PtPdS4 in P21/c by PET-OMAD-S (machine-learned potential) (remark: doubtful: it includes the strain energy of another functional's geometry) → formation energy per atom -0.3 eV per atom
RbAu3Se2 in P-3m1 by PBE → average volume per atom 32 Å^3/atom; vs measured: volume = 28.17 Å³/atom (diffraction)